{"formula": "cubic sodium niobate", "case": "at 4 GPa", "xc": "SCAN0", "calculated VBM–CBM gap [eV]": 4.13, "measured": "NaNbO3 (cubic perovskite, Pm-3m) at ambient pressure: band gap 3.29 eV"}
{"formula": "Hg2Mg5S4Se3", "sg": "R3m", "case": "+1.5% biaxial strain in the (11-20) plane", "xc": "HSE06 hybrid DFT", "calculated VBM–CBM gap [eV]": 1.12}
{"formula": "21H-silicon carbide", "case": "+2% biaxial strain in the (0001) plane", "xc": "GFN1-xTB (tight binding)", "calculated VBM–CBM gap [eV]": 1.98, "measured": "unstrained SiC (hexagonal, P63mc): band gap 3.26 eV"}
{"formula": "tetragonal selenium dioxide", "sg": "P4_2/mbc, no. 135", "xc": "HSE06+D3", "calculated VBM–CBM gap [eV]": 5.10}
{"formula": "double perovskite Ba2MgMoO6", "xc": "PBE0", "calculated VBM–CBM gap [eV]": 4.23, "measured": "band gap 2.7 eV (powder, diffuse reflectance)"}
{"formula": "orthorhombic YGa3Al2N6", "sg": "C222, no. 21", "xc": "RS-DDH", "calculated VBM–CBM gap [eV]": 3.45}
{"formula": "rhombohedral bismuth nickelate", "sg": "R3c, no. 161", "xc": "vdW-DF3-opt2", "calculated VBM–CBM gap [eV]": 0.00, "measured": "BiNiO3 (triclinic distorted perovskite, P-1): band gap 1.1 eV (powder, soft X-ray emission and absorption)"}
{"formula": "monoclinic Cd6S2SeTe3", "sg": "Cm, no. 8", "case": "+2% biaxial strain in the (001) plane, other dimensions held", "xc": "HSEsol", "calculated VBM–CBM gap [eV]": 1.06}
{"formula": "cubic Ba3SnO5", "sg": "P-43m, no. 215", "case": "on the lattice of Ba3GeO5", "xc": "DD-RSH-CAM", "calculated VBM–CBM gap [eV]": 3.87}
{"formula": "monoclinic V3Co7", "sg": "C2/m, no. 12", "case": "+0.5% biaxial strain in the (100) plane", "xc": "r2SCAN meta-GGA", "calculated VBM–CBM gap [eV]": 0.00}
{"formula": "orthorhombic MgIrSn2", "sg": "Cmcm, no. 63", "xc": "DFT-LDA", "calculated VBM–CBM gap [eV]": 0.00}
{"formula": "tetragonal Ba2HfGeO6", "sg": "P4/mmm, no. 123", "xc": "GW (G0W0@HSE06)", "calculated VBM–CBM gap [eV]": 5.42}
{"formula": "cubic perovskite rubidium calcium hydride", "case": "+2.4% biaxial strain in the (001) plane, other dimensions held", "xc": "GW (G0W0@PBE)", "calculated VBM–CBM gap [eV]": 5.77}
{"formula": "orthorhombic nitrosyl bromide", "sg": "Pnma, no. 62", "xc": "vdW-DF3-opt2", "calculated VBM–CBM gap [eV]": 1.25}
{"formula": "Co2IrSi2", "sg": "P3m1", "xc": "r2SCAN meta-GGA", "calculated VBM–CBM gap [eV]": 0.00}
{"formula": "MnFe2PdNi2", "sg": "Pmmm", "xc": "DFT (PBEsol)", "remark": "not the ground state", "calculated VBM–CBM gap [eV]": 0.00}